Computed values

Crystal, Space group, System, Method, Remark, Result, expt.
intermetallic Ba₂AgCu(010) surface, P2₁/m, 6.9 Å thin film, PBEsol, -, electron work function 2.6 eV, -
intermetallic LaCu₁₀In, Pmmm, "neutral Cu-site vacancy (V_Cu) (site 2 of 5), 24-site supercell, all Δμ = 0 relative to the elemental phases", PBEsol, -, energy of formation 1.4 eV, -
cubic perovskite strontium ferrate(IV), -, -, r2SCAN+rVV10, -, electronic DOS in a window of about ±0.4 eV centered on the Fermi energy 0.167 states/eV per atom; spin polarization near the Fermi level 7.60 %; maximum site-projected spin moment 3.264 μ_B, "ordered moment = 2.96 μB (cubic perovskite, single crystal, for Fe, 2 K, single-crystal neutron diffraction)"
Be3ZnS3Se, R3m, "P substituting for Se, 1 in 4", HSE06, doubtful, total magnetization of the cell 0.000 μ_B; maximum site-projected spin moment 0.000 μ_B, -